{"compound": "InAl2P2As", "space_group": "Imm2", "system": "on the lattice of GaAl2P2As", "method": "PBE", "electron effective mass m* [m_0]": 0.33}
{"compound": "fcc nickel", "method": "PBEsol", "magnetic moment per atom [μB per atom]": 0.6, "experiment": "saturation moment per atom = 0.6 μB (bulk)"}
{"compound": "Nb₃Zn", "space_group": "Pmm2, orthorhombic", "method": "PBEsol", "mass density [g/cm3]": 8.491, "mean distance to the closest neighbouring atom [angstrom]": 2.649, "a-axis lattice constant [angstrom]": 2.649, "unit-cell edge length b [angstrom]": 4.787, "lattice parameter c [angstrom]": 5.306, "mean Nb-site bond distance (CN = 12) [angstrom]": 2.891}
{"compound": "GeSi3O8", "space_group": "C2/m", "method": "PBE", "hole eff. mass (directional harmonic avg.) [m_0]": 1.316}
{"compound": "PbSe₂Zn", "space_group": "P3m1, trigonal", "method": "r2SCAN+rVV10", "formation energy per atom [eV per atom]": -0.6}
{"compound": "lanthanum copper oxyselenide", "space_group": "P4/nmm, tetragonal", "system": "biaxially strained by +3% in the (001) plane", "method": "PBEsol", "strain energy Es [meV per atom]": 13.62, "average in-plane stress (tensile positive) [GPa]": 4.058}
{"compound": "TiO2-II", "space_group": "Pbcn", "system": "+1% uniaxial strain along [001]", "method": "PBEsol", "strain energy Es [meV per atom]": 0.826, "uniaxial tensile stress (negative in compression) [GPa]": 2.661}
{"compound": "AlC₄Cr₆Si", "space_group": "P6̄m2, hexagonal", "method": "PBEsol", "density of states within about 0.4 eV of the Fermi energy [states/eV per atom]": 0.992, "spin polarization near EF [%]": 15.12, "maximum atom-resolved spin moment [Bohr magnetons]": 0.836}
{"compound": "GaIn₃O₆", "space_group": "R3, rhombohedral", "system": "biaxially strained by +1.5% in the (0001) plane", "method": "PBEsol", "electron effective mass m* [m_0]": 0.16}
{"compound": "CGeSn₂", "space_group": "Pmm2, orthorhombic", "method": "PBE", "mass density [g/cm3]": 5.902, "mean distance to the closest neighbouring atom [angstrom]": 2.259, "a-axis lattice constant [angstrom]": 3.246, "unit-cell edge length b [angstrom]": 4.313, "average distance from the Sn site to its first coordination shell [angstrom]": 2.752}
{"compound": "CoHfNiSi₂", "space_group": "I4̄m2, tetragonal", "system": "[110] axis strained uniaxially by -0.5%", "method": "PBEsol", "atomic volume [Å³ per atom]": 13}
{"compound": "PtMoS2Te2", "space_group": "P-6m2", "method": "PBE+D3(BJ)", "atomic volume [Å³ per atom]": 21}
{"compound": "KMgSb", "space_group": "P4/nmm, tetragonal", "method": "HSE06", "calculated bandgap [eV]": 2.0}
{"compound": "As₂CaGaLi", "space_group": "P3m1, trigonal", "method": "r2SCAN", "formation energy per atom [eV per atom]": -0.9}
{"compound": "HfO₄V", "space_group": "P2₁2₁2, orthorhombic", "method": "LAK", "magnetic moment per atom [μB per atom]": 0.2}
{"compound": "MgSc₇", "space_group": "P6̄m2, hexagonal", "system": "+2.4% biaxial strain in (0001), no Poisson relaxation", "method": "PBE", "density of states within about 0.2 eV of the Fermi energy [states/eV per atom]": 1.927}
{"compound": "Al₆CuRh", "space_group": "P6̄m2, hexagonal", "system": "pressure: 2.5 GPa", "method": "PBEsol", "atomic volume [Å³ per atom]": 15}
{"compound": "F₁₈Fe₂K₉Ti", "space_group": "P3̄m1, trigonal", "method": "PBE+U", "maximum atom-resolved spin moment [Bohr magnetons]": 4.140}
{"compound": "Co₃RuSi₄", "space_group": "R3, rhombohedral", "system": "biaxially strained by -2% in the (0001) plane", "method": "PBEsol", "calculated bandgap [eV]": 0.0}
{"compound": "BaCd₂P₂", "space_group": "P3̄m1, trigonal", "system": "biaxially strained by +0.8% in the (0001) plane", "method": "HSE06", "calculated bandgap [eV]": 1.2, "experiment": "unstrained BaCd2P2 (P-3m1): band gap = 1.46 eV (powder, photoluminescence)"}
{"compound": "ClO₃Rb", "space_group": "R3m, rhombohedral", "method": "PBE", "a-axis lattice constant [angstrom]": 6.067, "mass density [g/cm3]": 2.865, "mean distance to the closest neighbouring atom [angstrom]": 1.821, "shortest center-to-vertex distance in the Rb coordination polyhedron [angstrom]": 3.061, "maximum first-shell bond length around rubidium [angstrom]": 3.169, "experiment": "a = 6.092, c = 8.173 Å (KBrO3 type), density = 3.184 g/cm³ (293 K)"}
{"compound": "HfO₆SiZn₂", "space_group": "P2₁/c, monoclinic", "method": "SevenNet-0 (machine-learned potential)", "polycrystalline shear modulus in the Voigt-Reuss-Hill approximation [GPa]": 95.97, "VRH Young's modulus [GPa]": 251.4, "ν (Hill average)": 0.310, "longitudinal acoustic velocity (polycrystalline average) [km s⁻¹]": 6.955, "polycrystalline transverse sound velocity [km s⁻¹]": 3.652, "Debye temperature from elastic constants [K]": 564.4}
{"compound": "MgGeN2", "space_group": "P3m1", "system": "-1.5% uniaxial strain along [0001]", "method": "GW (G0W0@PBE)", "calculated bandgap [eV]": 1.3, "experiment": "MgGeN2 (Pna21): band gap = 4.28 eV (film, optical transmittance)"}
{"compound": "HfSnSi2O8", "space_group": "I-4m2", "method": "PBEsol", "calculated smallest valence-to-conduction band gap at the same k-point [eV]": 2.859}
{"compound": "Nb₄Ru₈TaTi₃", "space_group": "P4mm, tetragonal", "system": "pressure: 16 GPa", "method": "r2SCAN", "a-axis lattice constant [angstrom]": 3.002, "lattice parameter c [angstrom]": 25.59, "mass density [g/cm3]": 10.84, "mean distance to the closest neighbouring atom [angstrom]": 2.627, "shortest center-to-vertex distance in the Ru coordination polyhedron [angstrom]": 2.568, "volume strain εV [%]": -5.704}
{"compound": "Al₃As₃InN", "space_group": "Cm, monoclinic", "system": "+3% biaxial strain in (001), no Poisson relaxation", "method": "PBEsol", "strain energy Es [meV per atom]": 19.85, "average in-plane stress (tensile positive) [GPa]": 4.990}
{"compound": "C14 Mn₂Ti", "method": "LDA", "density of states within about 0.4 eV of the Fermi energy [states/eV per atom]": 1.260}
{"compound": "Na2O", "space_group": "Pn-3m", "system": "on the lattice of Ag2O", "method": "RPBE", "lowest Γ-point phonon frequency excluding acoustic modes (imaginary reported as negative) [cm^-1]": -79.68}
{"compound": "CdSe", "space_group": "Fm-3m", "method": "optB88-vdW", "mean Fermi speed [10⁵ m/s]": 4.130}
{"compound": "AlO₆Pb₂Ta", "space_group": "Fm3̄m, cubic", "method": "AM05", "calculated smallest valence-to-conduction band gap at the same k-point [eV]": 2.659}
{"compound": "Ni15Al4", "space_group": "P4/mmm", "method": "PBEsol", "density of states within about 0.4 eV of the Fermi energy [states/eV per atom]": 1.006, "spin polarization near EF [%]": -28.93, "maximum atom-resolved spin moment [Bohr magnetons]": 0.561}
{"compound": "GeP₈Si₅", "space_group": "Pm, monoclinic", "method": "PBE", "atomic volume [Å³ per atom]": 21}